First-principles data

Task: estimate the HSE06 result for AuAlS₂ (space group I4/mcm) (remark: without LO-TO splitting).
Answer: highest-frequency Γ mode without LO–TO splitting 494 cm^-1

Task: estimate the PBEsol result for Hf₂MoIn (space group P4/mmm) (remark: without LO-TO splitting).
Answer: highest-frequency Γ mode without LO–TO splitting 195 cm^-1

Task: estimate the PBEsol result for BaGaGeF (space group P4/nmm).
Answer: DOS near E_F (about ±0.2 eV) 0.097 states/eV per atom

Q: What does MACE-MPA-0 (machine-learned potential) give for ordered Cd₀.₅Zn₀.₅S₀.₇₅Te₀.₂₅ (space group R3m) ((0001) plane strained biaxially by -3%)?
A: The cell volume per atom is 24.3 Å³/atom.

Task: estimate the SevenNet-l3i5 (machine-learned potential) result for Sr₂YAlAg₂Se₆ (space group Cm) (remark: without LO-TO splitting).
Answer: highest-frequency Γ mode without LO–TO splitting 252 cm^-1

Task: estimate the r²SCAN result for Nb₃Pd (space group Pm3̄n).
Answer: lattice parameter along the a axis 5.175 Å, ρ 9.232 g/cm^3, ⟨d_NN⟩ 2.664 Å and shortest distance between palladium and a neighbouring atom 2.893 Å

Q: What does r²SCAN give for MgGeN₂ (space group R3̄m)?
A: The ΔE_f is 0.04 eV per atom.

Task: estimate the HSE06 result for BaAl2PbO6 (space group R-3).
Answer: theoretical E_g (direct) 4.557 eV

Q: What does PBEsol give for Zn₂InNO₂ (space group Cmc2₁)?
A: The ΔE_f is -0.95 eV per atom.

Q: What does PET-OMat-S (machine-learned potential) give for ordered Zn₀.₂₅Cd₀.₂₅Hg₀.₅Se₀.₂₅Te₀.₇₅ (space group Pmm2)?
A: The cell volume per atom is 33.2 Å³/atom.

Task: estimate the PBEsol result for Ca₃Ta₂O₈ (space group R3̄m).
Answer: lowest Γ-point phonon frequency excluding acoustic modes (imaginary reported as negative) -83.39 cm^-1, average electronic part of the relative permittivity 3.692, static refractive index n(0) averaged over directions 1.921 and Δn (n_e − n_o) 0.042

Task: estimate the r²SCAN result for ZrHf₂CuN (space group P4/mmm).
Answer: cell volume per atom 16.7 Å³/atom

Task: estimate the PBEsol result for ZrTiGeSi3 (space group C2).
Answer: cell volume per atom 15.5 Å³/atom

Q: What does PET-OMat-S (machine-learned potential) give for Zr₃MoAu₂ (space group P4/mmm)?
A: The Voigt–Reuss–Hill shear modulus is 35.76 GPa, the Hill Young's modulus E_H is 98.36 GPa, the C11 is 178.9 GPa, the C12 is 111.2 GPa, the C13 is 109.4 GPa and the C33 is 166.8 GPa.

Q: What does HSE06 give for WOCl₄ (space group I4) ((001) plane strained biaxially by +0.5%)?
A: The theoretical band-gap energy is 2.57 eV.

Task: estimate the PBEsol result for Ba2FeAg (space group R3m) (on the lattice of Ba2FeLi).
Answer: DOS near E_F (about ±0.4 eV) 1.359 states/eV per atom and largest atomic spin magnetic moment 2.724 μ_B

Task: estimate the PBEsol result for ZrNbMoN₃ (space group P3̄m1).
Answer: bulk resistivity at room temperature 57.4 μΩ-cm

Task: estimate the r²SCAN result for Cs₂Al₂P₂S (space group C2/m) (remark: without LO-TO splitting).
Answer: highest-frequency Γ mode without LO–TO splitting 436 cm^-1

Q: What does PET-OMAD-S (machine-learned potential) give for RuRh7 (space group Fm-3m)?
A: The cell volume per atom is 13.5 Å³/atom.

Q: What does GFN1-xTB (tight binding) give for Al5As4Sb (space group I-4m2) (+1% uniaxial strain along [001])?
A: The cell volume per atom is 22.4 Å³/atom.

Q: What does r²SCAN+D3(BJ)-ATM give for CsKRbBiF₆ (space group R3) (remark: doubtful: the cell and its end members may not have kept one structure)?
A: The ΔE_mix vs. R3 CsRb₂BiF₆ and R3 CsK₂BiF₆ is -10.01 meV per atom.

Task: estimate the PBEsol result for Ni5AuSn6 (space group R-3) (at 12 GPa) (remark: without LO-TO splitting).
Answer: highest-frequency Γ mode without LO–TO splitting 302 cm^-1

Task: estimate the PET-OMat-S (machine-learned potential) result for Cu₂MnGeSe₃Te (space group Cm).
Answer: K_0 54 GPa

Task: estimate the r²SCAN result for Al2STe2 (space group Imm2) (remark: without LO-TO splitting).
Answer: highest-frequency Γ mode without LO–TO splitting 475 cm^-1

Q: What does MS0 give for LaCu2Al (space group R-3m)?
A: The cell volume per atom is 19.5 Å³/atom.

Task: estimate the SevenNet-0+D3(BJ) (machine-learned potential) result for TeO₂ (space group Pmc2₁).
Answer: cell volume per atom 14.3 Å³/atom
Experiment gives TeO2 (P41212) a volume of 14.66 Å³/atom (diffraction).

Q: What does r²SCAN give for Sr4SiGeO8 (space group F222) (+0.75% shear strain between [100] and [001]) (remark: without LO-TO splitting)?
A: The highest-frequency Γ mode without LO–TO splitting is 884 cm^-1.

Q: What does PBEsol give for AuSnBi (space group F4̄3m)?
A: The ΔE_f is -0.09 eV per atom.

Task: estimate the PBEsol result for Ge₂Sn₄SiC (space group Amm2).
Answer: cell volume per atom 24.8 Å³/atom

Task: estimate the PBEsol+DMFT result for FeSi (space group P6/mmm).
Answer: largest screened d-shell local moment in the paramagnetic phase 0.851 μ_B, max. instantaneous d moment 1.828 μ_B and quasiparticle mass enhancement 2.271

Q: What does r²SCAN+D3(BJ) give for LuSb2O4Cl (space group P4/mmm)?
A: The effective mass of electrons is 0.28 m_0.

Task: estimate the PBEsol result for Ba₃Lu₄O₉ (space group R3) ((101̄0) plane strained biaxially by +1.2%).
Answer: cell volume per atom 16.1 Å³/atom
As measured, unstrained Ba3Lu4O9 (R3) has a volume of 16.24 Å³/atom (diffraction).